Computed values

CuSn2As3 in Cc, No. 9 | optB86b-vdW | volume: 25.9 Å³ per atom
PrRhIn in P-62m, No. 189, (10-10) surface | r²SCAN | surface energy γ: 1.19 J m⁻²
Fe13Ge2 in P-1, No. 2, (023) surface | r²SCAN | E_vac − EF: 4.70 eV
BaSrSiS4 in P21/m, No. 11 | derived from diffusion Monte Carlo on cohesion (with LDA's fixed nodes) and from the RPA on formation and cohesion (on r²SCAN's orbitals) | cohesive-energy deficit in the random-phase approximation (RPA): 0.14 eV/atom
Sr6Ca7H26 in C2/m, No. 12 | r²SCAN | magnetic moment: 0.00 μ_B/atom
TlSe-type indium monotelluride | r²SCAN+rVV10 | B0: 25 GPa [lab value: bulk modulus 28.7 GPa (high-pressure diffraction)]
Sr2SiS4 in P21/m, No. 11, (10-1) surface | DD-RSH-CAM, as a correction to r²SCAN (remark: about 0.7 eV more on a face of like energy) | ionisation energy (DD-RSH-CAM): 5.52 eV | electron affinity (EA) from the DD-RSH-CAM hybrid functional: 0.73 eV
Cu2CdGeTeSe3 in Cm, No. 8 | r²SCAN+rVV10 | shear modulus: 24 GPa | Young's modulus: 63 GPa
hexagonal beryllium nitride | r²SCAN | ρ: 2.70 g cm⁻³ | ΔE vs. competing phases: 31 meV per atom | atomization energy per atom: 5.38 eV/atom [lab value: density 2.71 g/cm³ (β, hexagonal, theoretical (X-ray) density)]
LiPtZn3 in P213, (210) surface | r²SCAN | surface energy γ: 1.12 J m⁻²
YBr2Cl in C2/m, No. 12 | r²SCAN+rVV10 | B0: 12 GPa
hexagonal YGaO3 in P63cm, No. 185, (11-20) surface | r²SCAN | valence band maximum below the vacuum level: 6.09 eV
monoclinic wolframite scandium niobate | r²SCAN | calculated direct gap Eg^dir: 4.05 eV [lab value: band gap 4.8 eV (monoclinic wolframite-type, powder, UV-vis diffuse reflectance)]
Cu2GaBSe4 in I-4, No. 82 | r²SCAN | volume: 19.3 Å³ per atom
pseudobrookite-type cobalt dititanate | HSE | heat of formation: -2.81 eV/atom
Sc5O6 in C2/m, No. 12, (11-1) surface | r²SCAN | surface energy γ: 1.32 J m⁻²
wurtz-stannite Ag2MnSnS4 | HSE | volume: 24.0 Å³ per atom
InAsTe3 in R3m, No. 160 | vdW-DF-cx | ρ: 6.64 g cm⁻³ | ΔE vs. competing phases: 10 meV per atom
Gd2Co2Cu in Immm, No. 71 | r²SCAN | largest local moment: 7.24 μB | saturation magnetisation μ_0M_s: 1.60 T | absolute spin polarisation at the Fermi level: 10 % | E(lowest non-FM order) − E(FM): -56 meV per magnetic atom
Gd3CuO6 in P-1, No. 2 | the RPA on the spins' coupling (on r²SCAN+U's orbitals) | RPA energy difference ΔE = E(AFM) − E(FM): -2 meV per magnetic atom
Ca3AsBr3 in Pm-3m, No. 221 | HSE | calculated band gap Eg: 2.53 eV
cobalt(II) chromate in Cmcm, No. 63 | r²SCAN+U | heat of formation: -1.59 eV/atom
K3YF6 in P21/c | r²SCAN | heat of formation: -3.59 eV/atom
Sc3Ni6Ge2 in Im-3m | PBEsol+DMFT at 600 K with a fixed double counting, paramagnetic | DMFT gap in the paramagnetic phase: 0.0 eV | mass renormalisation factor within DMFT: 1.22 | Sommerfeld coefficient γ per formula unit from DMFT: 21.5 mJ/(mol K²) | maximum root-mean-square z component of the instantaneous local moment in DMFT: 1.00 μB | largest long-lived local moment along one axis in paramagnetic DMFT: 0.06 μB
MgBeTe2 in I-42d, No. 122 | DD-r²SCANH with spin-orbit coupling | Eg^dir − Eg (DD-r2SCANH): 0.00 eV
MnCo5Ga2 in P4/mmm | r²SCAN | volume: 11.5 Å³ per atom
CASN in Cc, No. 9, (010) surface | r²SCAN | surface energy γ: 1.78 J m⁻²
FeAl2B2 in P4/mbm | r²SCAN (remark: the magnetic order is undecided) | magnetic moment: 0.00 μ_B/atom
ScMoO2 in C2/c, No. 15 | r²SCAN+U | heat of formation: -2.59 eV/atom
Co2MnSi in Imm2, No. 44, (112) surface | r²SCAN | surface energy γ: 1.94 J m⁻²
BeCdGe2As4 in I-4, No. 82 | r²SCAN+rVV10 | magnetic moment: 0.00 μ_B/atom
rhombohedral antimony(III) selenide, (0001) surface | r²SCAN+rVV10 | surface energy γ: 0.16 J m⁻²